| compound | symmetry | system | theory | remark | result | experimental value |
|---|---|---|---|---|---|---|
| tetragonal Cr2Ru3Sn | P4/mmm, no. 123 | - | DFT (r2SCAN) | - | electronic DOS in a window of about ±0.2 eV centered on the Fermi energy 0.825 states/eV per atom; spin polarisation near the Fermi level 69.76 %; largest on-site spin moment 2.037 μ_B | - |
| cubic Pb3P4 | P-43m, no. 215 | - | PBEsol+D3 | doubtful: this method may have relaxed the cell to another structure than the given one | V/N 23.7 Å3/atom | - |
| MoIrNi | P21/m | - | optB88-vdW | doubtful: it includes the strain energy of another functional's geometry | formation energy -0.24 eV atom⁻¹ | - |
| tetragonal Ti4Mo | I4/m, no. 87 | - | EAM (force field) | - | V/N 17.2 Å3/atom | - |
| orthorhombic TiRu3Al5 | Imm2, no. 44 | pressurized to 10 GPa | DFT (r2SCAN) | - | theoretical bandgap energy 0.00 eV | - |
| tetragonal HfRhIn5 | P4/mmm, no. 123 | - | hybrid DFT (HSE06) | without LO-TO splitting | maximum zone-center phonon frequency (no LO-TO splitting) 197 cm⁻¹ | - |
| cubic TaCu3 | Fm-3m, no. 225 | - | DFT (r2SCAN) | - | V/N 13.1 Å3/atom | - |
| tetragonal IrNiSi | P4/nmm, no. 129 | - | DFT (PBEsol) | - | formation energy -0.51 eV atom⁻¹ | - |
| cubic NiPt3Si8 | Pm-3m, no. 221 | biaxially strained by -1.2% in the (110) plane | PET-OMAD-S (machine-learned potential) | - | V/N 15.1 Å3/atom | - |
| tetragonal W2Pt3 | I4/mmm, no. 139 | - | PET-OMAD-S (machine-learned potential) | - | Voigt–Reuss–Hill shear modulus 120.8 GPa; E_Hill 317.7 GPa; elastic modulus C11 496.3 GPa; elastic modulus C12 140.4 GPa; elastic modulus C13 216.8 GPa; elastic modulus C33 430.8 GPa | - |
| Na2NiCrF7 | Imma | - | DFT (r2SCAN) | - | V/N 12.2 Å3/atom | volume = 12.37 Å³/atom (diffraction) |
| hexagonal Ti4NiGaN2 | P-6m2, no. 187 | - | RPA@r2SCAN | - | formation energy -1.09 eV atom⁻¹ | - |
| NbWTe4 | - | sheet | DFT (r2SCAN) | - | cell length a 3.623 Å; b lattice parameter 6.271 Å; mean nearest-neighbour (NN) spacing 2.745 Å; thickness excluding van der Waals radii 3.779 Å | - |
| triclinic ordered Hf0.5Ti0.5ZrO | P1, no. 1 | pressurized to 6 GPa | DFT (PBEsol) | - | V/N 14.2 Å3/atom | - |
| ZrTiTe4 | P2/m | - | r2SCAN+D3(BJ) | doubtful: the average over energy may be far from the value at the Fermi level itself, and can even change the other way | electronic DOS in a window of about ±0.2 eV centered on the Fermi energy 0.302 states/eV per atom | - |
| TiCuFeAl | F-43m | - | DFT (PBEsol) | - | V/N 12.6 Å3/atom | - |